Computed values

formula & symmetry & method & remark & formation energy [eV per atom] & experiment \\
\hline
orthorhombic Co$_2$Ni$_2$Rh & Immm & DFT (PBE) & doubtful: it includes the strain energy of another functional's geometry & 0.1 & - \\
orthorhombic magnesium germanium nitride & Pna2$_1$ & WC & doubtful: it includes the strain energy of another functional's geometry & -0.8 & - \\
trigonal bismuth telluroiodide & P3m1 & PBE+D3(BJ) & - & -0.5 & formation enthalpy -82.58 kJ/mol, or -0.2853 eV/atom (298 K, EMF data of Aliev and Babanly 2008) \\
tetragonal Ge$_2$Ni$_2$Sr & I4/mmm & SevenNet-l3i5 (machine-learned potential) & - & -0.5 & - \\
hexagonal BaSn$_3$ & P6$_3$/mmc & DFT (PBE) & doubtful: it includes the strain energy of another functional's geometry & -0.4 & formation enthalpy -194.6 kJ/mol \\
YCd4SbO4 & P4/mmm & MACE-MPA-0 (machine-learned potential) & - & -1.3 & - \\
monoclinic yttrium niobate & - & DFT (LDA) & doubtful: it includes the strain energy of another functional's geometry & -3.6 & - \\
monoclinic Ge$_3$Si$_2$Sn$_3$ & Cm & PW91 & doubtful: it includes the strain energy of another functional's geometry & 0.2 & - \\
tetragonal Ba$_2$CaReS$_6$ & I4/m & DFT (PBEsol) & - & -1.3 & - \\
trigonal S$_3$SeSn$_2$ & P$\bar{3}$m1 & r2SCAN+D3(BJ) & - & -0.6 & - \\
KCo2In9 & P6/mmm & MACE-MPA-0 (machine-learned potential) & - & -0.1 & - \\
In3SbAs2 & Cmc21 & DFT (r2SCAN) & doubtful: it includes the strain energy of another functional's geometry & -0.3 & - \\